Computed values

germanium dioxide in R32 | DFT-PBE | volume per atom 19.4 Å³ per atom; vs observed: GeO2 (P42/mnm): volume = 9.22 Å³/atom (diffraction)
ordered InP0.25As0.75 in R3m | DFT-PBEsol | a 4.271 Å | c 41.81 Å | density 5.392 g/cm^3 | mean NN distance 2.602 Å | d_min(In–first shell) 2.552 Å | maximum first-shell bond length around indium 2.638 Å